DFT-r2SCAN run on orthorhombic Rb2SiAs2 (Ibam, no. 72) finished: ε∞ (r2SCAN) = 5.48
DFT-r2SCAN run on monoclinic Bi3Li3Si2O10 (Pc, no. 7) finished: ε∞ (r2SCAN) = 4.00
DFT-r2SCAN run on monoclinic ordered AuTe0.5S0.5 (Cm, no. 8) finished: ε∞ (r2SCAN) = 12.32
DFT-r2SCAN run on cubic MoSI (F-43m, no. 216) finished: ε∞ (r2SCAN) = 8.70
DFT-r2SCAN run on high-temperature clinoenstatite (magnesium metasilicate) finished: ε∞ (r2SCAN) = 2.68; vs measured: MgSiO3 (Pbca): electronic permittivity 2.69 (along b, 60 K, polarised infrared reflectance)
DFT-r2SCAN run on monoclinic silver mercury selenide (Ag2HgSe2) (C2/m, no. 12) finished: ε∞ (r2SCAN) = 8.19
DFT-r2SCAN run on monoclinic ordered Cd0.5Zn0.5Te0.25Se0.75 (C2, no. 5) finished: ε∞ (r2SCAN) = 6.88
DFT-r2SCAN run on monoclinic ordered Hg0.5Cd0.5O (C2/m, no. 12) finished: ε∞ (r2SCAN) = 5.13
DFT-r2SCAN run on orthorhombic ordered In0.5Al0.5N (Pna21, no. 33) finished: ε∞ (r2SCAN) = 5.49
DFT-r2SCAN run on monoclinic La12Sb3PO28 (C2/m, no. 12) finished: ε∞ (r2SCAN) = 4.20
DFT-r2SCAN run on cubic thallium palladium oxide (TlPd3O4) (Fm-3m, no. 225) finished: ε∞ (r2SCAN) = 10.70
DFT-r2SCAN run on AgZnGaS3 (Cm) finished: ε∞ (r2SCAN) = 6.05
DFT-r2SCAN run on CdAlSbSe (R3m) finished: ε∞ (r2SCAN) = 8.15
DFT-r2SCAN run on triclinic Mg2V2O7 (magnesium pyrovanadate) (P-1, no. 2) finished: ε∞ (r2SCAN) = 3.76
DFT-r2SCAN run on monoclinic lead titanium oxide (Pb2Ti3O8) (C2/m, no. 12) finished: ε∞ (r2SCAN) = 5.72
DFT-r2SCAN run on RaTiO3 (R3m) finished: ε∞ (r2SCAN) = 5.04
DFT-r2SCAN run on rhombohedral Ag3AsSe3 (R3c, no. 161) finished: ε∞ (r2SCAN) = 9.62
DFT-r2SCAN run on TlAgTi4(PO4)6 (R-3) finished: ε∞ (r2SCAN) = 3.84
DFT-r2SCAN run on Cu2GaAlSe2S2 (C2) finished: ε∞ (r2SCAN) = 7.31
DFT-r2SCAN run on triclinic Ca2V2O7 (calcium pyrovanadate) (P-1, no. 2) finished: ε∞ (r2SCAN) = 3.78
DFT-r2SCAN run on monoclinic ZrMo2O8 (zirconium molybdate) (C2/c, no. 15) finished: ε∞ (r2SCAN) = 4.55
DFT-r2SCAN run on HgCd2Te3 (Cc) finished: ε∞ (r2SCAN) = 9.21
DFT-r2SCAN run on monoclinic PbBr4 (lead tetrabromide) (P21/c, no. 14) finished: ε∞ (r2SCAN) = 4.27
DFT-r2SCAN run on tetragonal silver mercury gallium telluride (AgHg2GaTe4) (I-42m, no. 121) finished: ε∞ (r2SCAN) = 13.45
DFT-r2SCAN run on orthorhombic Ag2GeSeS2 (Cmc21, no. 36) finished: ε∞ (r2SCAN) = 7.91
DFT-r2SCAN run on cubic lead protactinium oxide (Pb2Pa2O7) (Fd-3m, no. 227) finished: ε∞ (r2SCAN) = 5.26
DFT-r2SCAN run on orthorhombic cesium silver zirconium telluride (Cs2Ag2ZrTe4) (C222, no. 21) finished: ε∞ (r2SCAN) = 5.69
DFT-r2SCAN run on Bi7In8GaO24 (P1) finished: ε∞ (r2SCAN) = 5.23
DFT-r2SCAN run on anti-Ruddlesden-Popper Sr4P2O finished: ε∞ (r2SCAN) = 6.32
DFT-r2SCAN run on orthorhombic bismuth tantalum oxide (Bi3TaO7) (C2221, no. 20) finished: ε∞ (r2SCAN) = 6.01
DFT-r2SCAN run on trigonal Cs2SnO12H6 (cesium hexahydroperoxostannate) (P-3, no. 147) finished: ε∞ (r2SCAN) = 2.72
DFT-r2SCAN run on hexagonal GaNaSiO4 (P63, no. 173) finished: ε∞ (r2SCAN) = 2.57